crystal; space group; system; functional; remark; result; measured
NaCrS₂ (sodium chromium disulfide); P3̄m1; -; PBEsol+U+SOC; -; "max. atomic spin moment m_s 3.228 μ_B; maximum absolute site-resolved orbital moment m_orb 0.022 μ_B"; NaCrS2 (R-3m): ordered moment 2.48 μB (for Cr, powder neutron diffraction)
Cr₂Se₂ClI; Pmm2; -; TM; -; max. atomic spin moment m_s 3.018 μ_B; -
CdLa2MnO6; R3; R3 order with 43% unlike pairs; r2SCAN+rVV10; -; max. atomic spin moment m_s 2.649 μ_B; -
Ta₂VO₆; P4₂/mnm; -; r2SCAN+SOC; not the ground state; "max. atomic spin moment m_s 2.442 μ_B; maximum absolute site-resolved orbital moment m_orb 0.041 μ_B"; -
HoPo (holmium polonide); I4/mmm; +1% (001) biaxial strain; PBEsol; -; max. atomic spin moment m_s 3.327 μ_B; -
Na₂FeO₄ (sodium ferrate); Cmcm; -; PBEsol; -; max. atomic spin moment m_s 1.255 μ_B; -
Fe₆In₂N; Fm3̄m; -; PBEsol+SOC; -; "max. atomic spin moment m_s 1.733 μ_B; maximum absolute site-resolved orbital moment m_orb 0.071 μ_B"; -
NbTiMoSe₆; P3m1; -; HSE06; doubtful; max. atomic spin moment m_s 0.715 μ_B; -
Cr₂O₃ (chromium(III) oxide); Immm; parallel spin alignment; PBEsol; -; max. atomic spin moment m_s 2.365 μ_B; Cr2O3 (R-3c): ordered moment 2.8 μB (for Cr, 4.2 K)
CsVCl3; P63/mmc; +1.5% biaxial strain in the (0001) plane; PBEsol; doubtful: the run may have ended in a false, metastable or unconverged electronic or spin state; "max. atomic spin moment m_s 1.867 μ_B; strain-induced change in total energy 0.537 meV/atom; average in-plane normal stress (+ tensile, − compressive) 0.579 GPa"; unstrained CsVCl3 (P63/mmc): ordered moment 1.97 μB (for V, neutron diffraction)
MnS2; R-3m; on the lattice of TiS2; HSE06; -; max. atomic spin moment m_s 3.466 μ_B; unstrained MnS2 (pyrite, Pa-3): ordered moment 5 μB (for Mn)
SrCr₂O₅; P2₁/m; in the unit cell of SrV₂O₅; HSE06; doubtful; max. atomic spin moment m_s 1.664 μ_B; -
MgVSe₂; C2/m; -; WC+U; -; max. atomic spin moment m_s 2.428 μ_B; -
TlMnF₆; R3̄; -; TASK; -; max. atomic spin moment m_s 3.306 μ_B; -
MnCoAl₄O₈; F4̄3m; -; HSE06; not the ground state; max. atomic spin moment m_s 4.511 μ_B; -
NiOF₃; C2/m; ε = -2.4% along [010], all other strain components zero; r2SCAN+rVV10; -; "max. atomic spin moment m_s 2.042 μ_B; uniaxial normal stress (compression negative) -3.151 GPa"; -
Co₂Pt₂NiAl₅; Amm2; ε = +2.4% along [010], all other strain components zero; HSE06; doubtful; max. atomic spin moment m_s 1.408 μ_B; -
FeAlO₄; I4₁md; -; HSE12s; -; max. atomic spin moment m_s 3.030 μ_B; -
C₂H₈MnN₂O₄Te₂; P2₁/c; P = 8 GPa; DD-RSH-CAM; -; max. atomic spin moment m_s 4.644 μ_B; -
Na2PdNiO4; P2/m; spins up-up-down; HSE06; -; max. atomic spin moment m_s 1.692 μ_B; -
MoPt₂Se₆; C2/m; -; HSE06; -; max. atomic spin moment m_s 1.920 μ_B; -
Mg2MoInO6; R3; +2% biaxial strain in the (0001) plane; r2SCAN; -; "max. atomic spin moment m_s 0.857 μ_B; strain-induced change in total energy 8.429 meV/atom; average in-plane normal stress (+ tensile, − compressive) 6.224 GPa"; -
La₂NiGaO₆; C2/m; antiferromagnetic order between adjacent (110) planes; r2SCAN; -; "max. atomic spin moment m_s 0.886 μ_B; ΔE relative to the ferromagnetic (FM) start 8.83 meV per Ni atom"; -
RuIr₂Co₂; P3̄m1; 120° spin spiral; vdW-DF2; -; "max. atomic spin moment m_s 1.231 μ_B; energy referenced to the solution from a parallel initial spin alignment 198.9 meV per Co atom"; -